{"compound": "LaCu3Ru4O12", "space_group": "Im-3", "method": "r²SCAN", "net spin moment [μB per atom]": 0.20}
{"compound": "UCo3", "space_group": "R-3m, no. 166", "method": "r²SCAN", "net spin moment [μB per atom]": 0.34}
{"compound": "FeRuIrSi", "space_group": "F-43m", "method": "r²SCAN", "net spin moment [μB per atom]": 1.14}
{"compound": "LaYAg", "space_group": "I4mm, no. 107", "method": "r²SCAN", "net spin moment [μB per atom]": 0.42}
{"compound": "TlMo2O2Cl7", "space_group": "P-1, no. 2", "method": "r²SCAN+U+rVV10", "net spin moment [μB per atom]": 0.00}
{"compound": "NbFeNiGa", "space_group": "I-4m2, no. 119", "method": "r²SCAN", "net spin moment [μB per atom]": 0.00}
{"compound": "Ca2LaRu", "space_group": "Pnma, no. 62", "method": "r²SCAN", "net spin moment [μB per atom]": 0.08}
{"compound": "Ta3FeRu2", "space_group": "Cmmm, no. 65", "method": "r²SCAN", "net spin moment [μB per atom]": 0.00}
{"compound": "VMnFeGa", "space_group": "F-43m, no. 216", "method": "r²SCAN", "net spin moment [μB per atom]": 1.09, "observed": "VMnFeGa (alloy, disordered L2_1-type Heusler, Fe/Mn mixed 50:50, Fm-3m): saturation moment per atom = 0.23 μB (5 K, isothermal magnetization)"}
{"compound": "CrFe7", "space_group": "Fm-3m, no. 225", "method": "r²SCAN", "net spin moment [μB per atom]": 1.93}
{"compound": "MgVCl4", "space_group": "P2/m, no. 10", "method": "r²SCAN+U+rVV10", "net spin moment [μB per atom]": 0.00}
{"compound": "Li2MnSnCl6", "space_group": "R3", "method": "r²SCAN+U", "net spin moment [μB per atom]": 0.00}
{"compound": "SrMnFeP2", "space_group": "I-4m2", "method": "r²SCAN", "net spin moment [μB per atom]": 0.20}
{"compound": "CaLaFeTiO6", "space_group": "Pc, no. 7", "method": "r²SCAN+U", "net spin moment [μB per atom]": 0.00}
{"compound": "YScSbSe", "space_group": "R3m, no. 160", "method": "r²SCAN+rVV10", "net spin moment [μB per atom]": 0.16}
{"compound": "Na2FeS2", "space_group": "Ibam, no. 72", "method": "r²SCAN", "net spin moment [μB per atom]": 0.00}